Calculated properties

## NaGaSSe in P3m1
MACE-MPA-0 (machine-learned potential) results
C44: 19.07 GPa
Poisson's ratio ν_H in the Hill approximation: 0.315
longitudinal acoustic velocity (polycrystalline average): 4.162 km s⁻¹
v_t (polycrystal): 2.162 km s⁻¹
Debye temperature from elastic wave velocities: 263.4 K

## LiNbO3-type LiTaO3
r2SCAN results
bulk modulus B: 134 GPa
experiment: bulk modulus = 124.6 GPa (single crystal, 298 K, constant E, Reuss value from measured single-crystal elastic constants)

## tetragonal Ba2TiSnO6 in P4/mmm
PBE results
remark: doubtful: it includes the strain energy of another functional's geometry
ΔE_f: -2.67 eV atom⁻¹

## chalcopyrite ZnGeP2 in I-42d, neutral Zn_Ge, supercell of 32 atoms
PBE results
mean outward NN displacement Δr around the defect: 0.008 angstrom
maximum atomic displacement in the host lattice: 0.061 angstrom

## rutile GeO2 (110) surface in P42/mnm, 15.7 Å thick
revPBE+D3(BJ) results
electron affinity (EA): 6.13 eV

## cubic ordered Cs0.5Rb0.5W2O6 in F-43m
PET-OMAD-S (machine-learned potential) results
highest zone-center phonon frequency of the computed cell: 814.8 cm^-1

## monoclinic Ga2AlP2As (010) surface in Cm, 7.8 Å thick
HSE06 results
valence band maximum below the vacuum level: 5.82 eV

## tetragonal TiO2 in P42/nmc
PBE+U results
cell volume per atom: 10.3 A^3/atom
experiment: TiO2 (P42/mnm): volume = 10.40 Å³/atom (diffraction)

## monoclinic AlIn5P3As3 in Cm
PBE results
cell volume per atom: 26.8 A^3/atom

## monoclinic ordered In0.75Ga0.25Te0.25Se0.75 in Cm, 2D slab, 1-layer
HSE06@PBE results
remark: doubtful
electron affinity (EA): 4.04 eV

## rhombohedral RbO3Cl (11-20) surface in R3m, 12.1 Å thick
PBE results
electron affinity (EA): 1.11 eV

## AuCuAl2 in P21/m, (100) surface, 18.6 Å film
RPBE results
work function φ: 4.14 eV

## trigonal ZrAsBr in P3m1, 2D slab, 1-layer
HSEsol results
remark: doubtful
valence band maximum below the vacuum level: 5.72 eV

## NiAl5 in C2/m, (100) surface, 6.7 Å film
r2SCAN results
remark: doubtful: it includes the strain energy of another functional's geometry
γ_surf: 0.97 J/m^2

## marcasite FeTe2 in Pnnm, (001) surface, 9.7 Å film
PBEsol results
remark: doubtful
density of states N(E) averaged over approximately E_F ± 0.2 eV: 0.929 states/eV per atom

## rhombohedral SnPbSeTe in R3m
rVV10 results
a-axis length: 4.485 angstrom
cell length c: 22.51 angstrom

## Sn2GeSeTe2 in P3m1, (11-20) surface, 4.3 Å film
WC results
remark: doubtful: it includes the strain energy of another functional's geometry
γ_surf: 0.30 J/m^2

## orthorhombic TiWAl4 in Amm2
r2SCAN+SOC results
remark: doubtful: it includes the strain energy of another functional's geometry
ΔE_f: -0.23 eV atom⁻¹

## monoclinic Sn2SiGe3 (010) surface in Cm, 8.4 Å thick hydrogen-passivated film
SevenNet-l3i5 (machine-learned potential) results
surface formation energy with respect to the bulk and H2 molecules: 0.533 J/m^2

## tetragonal MnFeCoNi5 in P4/mmm, neutral Co_Ni (next to 4 Mn and 8 Ni), pure-element reservoirs, 32-atom supercell
r2SCAN+rVV10 results
remark: doubtful: it includes the strain energy of another functional's geometry
ΔE_f: 0.28 eV

## orthorhombic ordered Sn0.5Si0.25Ge0.25O2 in Immm
LDA results
theoretical band gap: 1.74 eV

## orthorhombic TaWMo2 (010) surface in Cmm2, 6.8 Å thick
MACE-MPA-0 (machine-learned potential) results
γ_surf: 2.90 J/m^2

## rhombohedral ordered Ge1.5Si1.5N4 in R-3m, neutral V_Ge (4-fold site), supercell of 28 atoms
PBEsol results
mean outward NN displacement Δr around the defect: 0.162 angstrom
maximum atomic displacement in the host lattice: 0.180 angstrom

## wurtzite ZnS (10-10) surface, 6.7 Å thick
WC results
valence band maximum below the vacuum level: 6.13 eV
experiment: ZnS (phase not stated): ionisation energy = 7.5 eV (photothreshold)